Within SevenNet-l3i5 (machine-learned potential), CdCSe3 (R-3c, rhombohedral) (remark: doubtful: it relaxed to a cell whose proportions differ from the given one's by over 8%; without LO-TO splitting) is found to have a highest-frequency Γ mode without LO–TO splitting of 650 cm-1. hexagonal close-packed lutetium (+3% biaxial strain parallel to (0001), zero out-of-plane strain) was studied in MACE-MPA-0 (machine-learned potential) (remark: without LO-TO splitting), where its highest-frequency Γ mode without LO–TO splitting equals 71 cm-1. 1T-platinum ditelluride was studied in DFT-PBEsol (remark: without LO-TO splitting), where its highest-frequency Γ mode without LO–TO splitting equals 170 cm-1. Sn2CuIn (P-6m2) was studied in DFT-PBEsol (remark: without LO-TO splitting), where its highest-frequency Γ mode without LO–TO splitting equals 167 cm-1. marcasite-type RuAs2 (Pnnm) (-1.5% biaxial strain in the (100) plane) was studied in DFT-PBEsol (remark: without LO-TO splitting), where its highest-frequency Γ mode without LO–TO splitting equals 314 cm-1. Within DFT-PBE, c-boron phosphide (remark: without LO-TO splitting) is found to have a highest-frequency Γ mode without LO–TO splitting of 800 cm-1. As measured, BP (F-43m) has a highest zone-centre phonon of 794 cm⁻¹ (zinc blende, 300 K, Raman scattering). B2 nickel monoaluminide was studied in DFT-PBE (remark: without LO-TO splitting), where its highest-frequency Γ mode without LO–TO splitting equals 289 cm-1. Within PET-OMat-S (machine-learned potential), RuTiCN (P3m1, trigonal) (remark: without LO-TO splitting) is found to have a highest-frequency Γ mode without LO–TO splitting of 685 cm-1. B2NP (P-4m2, tetragonal) was studied in optB88-vdW (remark: without LO-TO splitting), where its highest-frequency Γ mode without LO–TO splitting equals 908 cm-1. WSiC2 (R3m, rhombohedral) was studied in DFT-PBEsol (remark: without LO-TO splitting), where its highest-frequency Γ mode without LO–TO splitting equals 780 cm-1. Within PET-OMAD-S (machine-learned potential), In2NP (R3m, rhombohedral) (remark: without LO-TO splitting) is found to have a highest-frequency Γ mode without LO–TO splitting of 487 cm-1. rock-salt NaF (Fm-3m) was studied in DFT-PBEsol (remark: doubtful; without LO-TO splitting), where its highest-frequency Γ mode without LO–TO splitting equals 243 cm-1. Measurements on it find a highest zone-centre phonon of 250.5 cm⁻¹. Within PET-OMAD-S (machine-learned potential), chalcopyrite silver aluminum sulfide (I-42d, tetragonal) (remark: without LO-TO splitting) is found to have a highest-frequency Γ mode without LO–TO splitting of 432 cm-1. Within DFT-PBEsol, AgScSe2 (P-3m1, trigonal) (remark: without LO-TO splitting) is found to have a highest-frequency Γ mode without LO–TO splitting of 260 cm-1. ZnHgBeTe3 (P3m1, trigonal) was studied in PET-OMAD-S (machine-learned potential) (remark: without LO-TO splitting), where its highest-frequency Γ mode without LO–TO splitting equals 464 cm-1. α-lanthanum dicarbide was studied in PET-OMat-S (machine-learned potential) (remark: without LO-TO splitting), where its highest-frequency Γ mode without LO–TO splitting equals 1645 cm-1. HgCd2SeTe2 (I-4m2, tetragonal) was studied in PET-OMAD-S (machine-learned potential) (remark: without LO-TO splitting), where its highest-frequency Γ mode without LO–TO splitting equals 164 cm-1. InBPSb (R3m, rhombohedral) was studied in vdW-DF-C09 (remark: without LO-TO splitting), where its highest-frequency Γ mode without LO–TO splitting equals 679 cm-1. Within DFT-PBEsol, lithium borocarbide (LiBC) (P6_3/mmc, hexagonal) (at p = 3 GPa) (remark: without LO-TO splitting) is found to have a highest-frequency Γ mode without LO–TO splitting of 1198 cm-1. Measurements on LiBC (hexagonal layered, P63/mmc) at ambient pressure find a highest zone-centre phonon of 1174 cm⁻¹ (powder, 300 K, infrared reflectivity with oscillator fit). zinc-blende aluminum phosphide (F-43m, cubic) was studied in DFT (LDA) (remark: without LO-TO splitting), where its highest-frequency Γ mode without LO–TO splitting equals 444 cm-1. Experiment gives it a zone-centre TO phonon of 54.5 meV (zincblende). nickeline (nickel arsenide) (at p = 15 GPa) was studied in PET-MAD-S 1.6 (machine-learned potential) (remark: without LO-TO splitting), where its highest-frequency Γ mode without LO–TO splitting equals 357 cm-1. CuAgRuTi (I-4m2, tetragonal) was studied in PET-MAD-S 1.6 (machine-learned potential) (remark: without LO-TO splitting), where its highest-frequency Γ mode without LO–TO splitting equals 236 cm-1. Within DFT-PBEsol, YAg2B2C (I4/mmm) (remark: without LO-TO splitting) is found to have a highest-frequency Γ mode without LO–TO splitting of 1447 cm-1. Within PET-OMat-S (machine-learned potential), fluorite-type niobium dihydride (Fm-3m, cubic) (-1.2% [001] uniaxial strain) (remark: without LO-TO splitting) is found to have a highest-frequency Γ mode without LO–TO splitting of 1292 cm-1. Within PET-OMat-S (machine-learned potential), AlInScN3 (P3m1, trigonal) (remark: without LO-TO splitting) is found to have a highest-frequency Γ mode without LO–TO splitting of 643 cm-1. Within DFT-PBEsol, Al2AsSb (P-4m2) (-1.2% uniaxial strain along [001]) (remark: without LO-TO splitting) is found to have a highest-frequency Γ mode without LO–TO splitting of 354 cm-1. Within EAM (force field), TiMo2 (P-3m1) (remark: without LO-TO splitting) is found to have a highest-frequency Γ mode without LO–TO splitting of 279 cm-1. Hf3MoN4 (P-6m2) was studied in PET-OMAD-S (machine-learned potential) (remark: without LO-TO splitting), where its highest-frequency Γ mode without LO–TO splitting equals 618 cm-1. Within PET-OMat-S (machine-learned potential), ordered Sc0.5In0.5N (P-4m2, tetragonal) (remark: without LO-TO splitting) is found to have a highest-frequency Γ mode without LO–TO splitting of 567 cm-1. Within DFT-PBEsol, PtTe (P-6m2, hexagonal) (remark: without LO-TO splitting) is found to have a highest-frequency Γ mode without LO–TO splitting of 68 cm-1. Measurements on PtTe (R-3m) find a highest zone-centre phonon of 185.1 cm⁻¹ (film, Raman). Within DFT-PBEsol, ZnCu2Zr (Fm-3m, cubic) (remark: without LO-TO splitting) is found to have a highest-frequency Γ mode without LO–TO splitting of 224 cm-1. antifluorite Mg2Ge (Fm-3m) was studied in PET-OMAD-S (machine-learned potential) (remark: without LO-TO splitting), where its highest-frequency Γ mode without LO–TO splitting equals 249 cm-1.